Pd2Si (P63/mmc, #194) by PET-OMAD-S (machine-learned potential) (remark: without LO-TO splitting) => highest phonon wavenumber at q = 0 (without LO–TO splitting) 336 cm^-1
RbHg2ScTe4 (I222) by GGA-PBEsol (remark: without LO-TO splitting) => highest phonon wavenumber at q = 0 (without LO–TO splitting) 239 cm^-1
TaHf7 (I4/mmm, #139) by HSE (remark: without LO-TO splitting) => highest phonon wavenumber at q = 0 (without LO–TO splitting) 140 cm^-1
PbCrF4 (C2/m, #12) by GGA-PBEsol (remark: without LO-TO splitting) => highest phonon wavenumber at q = 0 (without LO–TO splitting) 458 cm^-1
Sb2STe2 (Cm) by PET-OMAD-S+D3(BJ) (machine-learned potential) (remark: without LO-TO splitting) => highest phonon wavenumber at q = 0 (without LO–TO splitting) 250 cm^-1
B1 CdO, +2.25% uniaxial strain along [001] by r²SCAN (remark: without LO-TO splitting) => highest phonon wavenumber at q = 0 (without LO–TO splitting) 290 cm^-1; vs lab value: unstrained CdO (rocksalt, Fm-3m): highest zone-centre phonon = 262 cm⁻¹ (infrared measurements)
hexagonal K3Bi (P63/mmc, #194), at 2 GPa by GGA-PBEsol (remark: without LO-TO splitting) => highest phonon wavenumber at q = 0 (without LO–TO splitting) 150 cm^-1
Rb2MgZn2S4 (C2/m, #12) by SevenNet-0 (machine-learned potential) (remark: without LO-TO splitting) => highest phonon wavenumber at q = 0 (without LO–TO splitting) 276 cm^-1
Cs2PbHgCl6 (Fm-3m) by PET-MAD-S 1.6+D3(BJ) (machine-learned potential) (remark: without LO-TO splitting) => highest phonon wavenumber at q = 0 (without LO–TO splitting) 281 cm^-1
CrCo2Te4 (C2/m, #12) by PET-OMat-S (machine-learned potential) (remark: without LO-TO splitting) => highest phonon wavenumber at q = 0 (without LO–TO splitting) 221 cm^-1
Ba2PbTiO6 (Fm-3m, #225), +2% biaxial strain in the (001) plane by GGA-PBEsol (remark: without LO-TO splitting) => highest phonon wavenumber at q = 0 (without LO–TO splitting) 706 cm^-1
Ag8In3Au (R3m, #160) by PET-MAD-S 1.6 (machine-learned potential) (remark: without LO-TO splitting) => highest phonon wavenumber at q = 0 (without LO–TO splitting) 242 cm^-1